DFT results

When CoSrO3 (Pm-3m) is measured, the volume is 11.23 Å³/atom (diffraction). MACE-MPA-0 (machine-learned potential) gives cubic perovskite CoSrO3 a volume of 12 Å³ per atom.
PBEsol gives HFeS2 in No. 2 (pressurized to 6 GPa) a volume of 12 Å³ per atom.
rev-vdW-DF2 gives SnPbSSe in No. 38 (uniaxial [100] strain of -0.8%) a volume of 26 Å³ per atom.
PET-OMat-S (machine-learned potential) gives Na3GdBr6 (sodium gadolinium bromide) in No. 146 a volume of 32 Å³ per atom.
MACE-MPA-0 (machine-learned potential) gives CuAu-ordered InGaSb2 in P-4m2 (+2.4% uniaxial strain along [100]) a volume of 33 Å³ per atom.
PET-MAD-S 1.6 (machine-learned potential) predicts that MgHfSi (magnesium hafnium silicide) in No. 194 has a volume of 18 Å³ per atom.
As measured, TiBaO3 (P4mm) has a volume of 12.81 Å³/atom (298 K, diffraction). r2SCAN predicts that tetragonal TiBaO3 has a volume of 13 Å³ per atom.
LDA gives TaNbO5 (tantalum niobium oxide) in No. 6 (uniaxial [001] strain of -2%) a volume of 13 Å³ per atom.